Computed values

Within PET-OMAD-S+D3(BJ) (machine-learned potential), ordered Sn₀.₂Si₀.₈C [R3m, #160] (+1.5% biaxial strain parallel to (0001)) is found to have an energy relative to the unstrained cell of 7.603 meV/atom and a mean in-plane stress, positive in tension of 7.051 GPa. Within DFT (PBEsol), CuCrO₂ [C2/m, #12] (-0.5% biaxial strain parallel to (001)) is found to have a magnetic moment of 0.00 μB/atom. In the lab, LiCl (Fm-3m) shows a volume of 17.00 Å³/atom (diffraction). Within PBE+D3, B1 LiCl is found to have a volume of 16.5 Å³/atom. CoIr2 [P-3m1] (+1% biaxial strain in the (0001) plane) was studied in DFT (PBE), where its density of states within about 0.2 eV of the Fermi level equals 1.152 states/eV per atom, its mean Fermi velocity equals 4.321 10⁵ m/s, its spin polarisation near the Fermi level equals -18.55 %, its largest spin moment on one atom equals 1.532 μB, its energy relative to the unstrained cell equals 5.489 meV/atom and its mean in-plane stress, positive in tension equals 6.481 GPa. Cu₂AgF₃ [P3̄m1, #164] was studied in DFT (PBE), where its magnetic moment equals 0.00 μB/atom. An isolated sheet of AlInSeTe₂ was studied in RPBE, where its calculated band gap equals 0.00 eV. In₂GaAlP₄ [R3m, #160] was studied in vdW-DF2, where its electron effective mass equals 0.10 m_e. PtNi3Si4 [Pm] was studied in DFT (PBEsol), where its lattice constant a equals 5.218 Å, its lattice constant b equals 3.406 Å, its lattice constant c equals 5.670 Å, its density equals 7.966 g/cm³, its mean distance to the nearest neighbour equals 2.299 Å and its β of the conventional cell equals 90.24 °.